With r²SCAN+D3(BJ), we obtain for TiZrHf4S2Se10 (No. 1) ((001) in-plane biaxial strain of +3%) a cell volume per atom of 25.3 Å^3/atom.
Calculations on Ba4Sb2S (I4/mmm) with r²SCAN+SOC yield a cell volume per atom of 43.9 Å^3/atom.
Calculations on GaInO3 (No. 36) ((010) in-plane biaxial strain of +1%) with rev-vdW-DF2 yield a cell volume per atom of 12.8 Å^3/atom. Measurements on unstrained GaInO3 (P63/mmc) find a volume of 11.42 Å³/atom (diffraction).
Calculations on CoAuCuSn3 (P-3m1) with MACE-MPA-0 (machine-learned potential) yield a cell volume per atom of 19.8 Å^3/atom.
Calculations on cubic silicon diphosphide with rSCAN yield a cell volume per atom of 15.6 Å^3/atom. In experiments on it, the volume is 15.28 Å³/atom (diffraction).
Calculations on TiPtSi2 (Pmmm) (-2% uniaxial strain along [010]) with PET-MAD-S 1.6 (machine-learned potential) (remark: doubtful: it relaxed to a cell whose proportions differ from the given one's by over 8%) yield a cell volume per atom of 13.9 Å^3/atom.
With DFT (PBEsol), we obtain for PbZrO3 (P4mm) a cell volume per atom of 14.4 Å^3/atom. Experimentally, PbZrO3 (Pbam) has a volume of 14.27 Å³/atom (100 K, diffraction).
With HSE06 hybrid DFT, we obtain for antimony(III) sulfide (Sb2S3) (No. 167) a cell volume per atom of 29.4 Å^3/atom. In experiments on Sb2S3 (Pnma), the volume is 24.16 Å³/atom (diffraction).